Within vdW-DF3-opt1, Sc₂NiAl₄Ge₂ (I4/mmm) is found to have a theoretical band-gap energy of 0.00 eV.
RuPdAs(110) surface (F4̄3m) (10.1 Å thick film) was studied in HSEsol+SOC, where its theoretical band-gap energy equals 0.00 eV.
CsAcSSe (R3m) was studied in DFT (PBEsol), where its theoretical band-gap energy equals 2.55 eV.
Within PBEsol+DMFT, Mg3Y3RhAgAu (P-6) is found to have a theoretical band-gap energy of 0.00 eV.
Within hybrid DFT (HSE06), AgCu₂AuSn₂ (Cmcm) is found to have a theoretical band-gap energy of 0.00 eV.
Ag₃PSe₄ (Pmn2₁) was studied in rVV10, where its theoretical band-gap energy equals 0.31 eV.
BaPd₂P₄(100) surface (I4/mmm) (3.4 Å thick film) was studied in DFT (r2SCAN), where its theoretical band-gap energy equals 0.00 eV.
Cu₂SiTe₃ (Cm) was studied in DFT (PBEsol), where its theoretical band-gap energy equals 0.00 eV.
A sheet of ditin trioxide (Sn₂O₃) (R3̄) (layer count 2) was studied in DFT-LDA, where its theoretical band-gap energy equals 2.69 eV.
Within hybrid DFT (HSE06), the (11-20) surface of FeCo4Ni (P3m1) (7.4 Å film) is found to have a theoretical band-gap energy of 0.00 eV.
magnesium ditelluride (MgTe₂) (Pnnm) was studied in GLLB-SC, where its theoretical band-gap energy equals 1.56 eV.
Within r²SCAN+D4, the (311) surface plane of ceria (cerium(IV) oxide) (Fm3̄m) (9.8 Å thick film) is found to have a theoretical band-gap energy of 2.14 eV. Experiment gives bulk CeO2 (fluorite, Fm-3m) a band gap of 3.2 eV (single crystal, UV-visible absorption).
Ni2AuCuN (P4/mmm) was studied in hybrid DFT (HSE06), where its theoretical band-gap energy equals 0.00 eV.
Sc3Ir2Cu (Cmmm) was studied in hybrid DFT (HSE06), where its theoretical band-gap energy equals 0.00 eV.
Mg₂LaPd(100) surface (Cmcm) (10.7 Å thick film) was studied in hybrid DFT (HSE06), where its theoretical band-gap energy equals 0.00 eV.
Within HSE12, Zr2Hf4SeS (Amm2) is found to have a theoretical band-gap energy of 0.00 eV.
The (100) surface of Cd2Hg2ZnTe5 (I-4m2) (9.1 Å film) was studied in HSEsol, where its theoretical band-gap energy equals 1.57 eV.
Within hybrid DFT (HSE06), Zr4Fe2Pt2SbAs3 (C2) is found to have a theoretical band-gap energy of 1.51 eV.
Within DFT (r2SCAN), Ti₆CoSe₂(101̄0) surface (P6̄2m) (11.9 Å thick film) is found to have a theoretical band-gap energy of 0.00 eV.
SrFeN₂ (Cmce) was studied in hybrid DFT (HSE06), where its theoretical band-gap energy equals 0.00 eV.
MgZn₂Te₃ (I4̄m2) was studied in HISS, where its theoretical band-gap energy equals 2.76 eV.
Ni₃Ga₂Al (P3̄m1) was studied in HSEsol, where its theoretical band-gap energy equals 0.00 eV.
MoRh₃Zn₂(110) surface (P4/mmm) (4.0 Å thick film) was studied in DFT (PBEsol), where its theoretical band-gap energy equals 0.00 eV.
Within DFT (r2SCAN), the (100) surface of Hf2Au2In (P42/mnm) (11.2 Å film) is found to have a theoretical band-gap energy of 0.00 eV.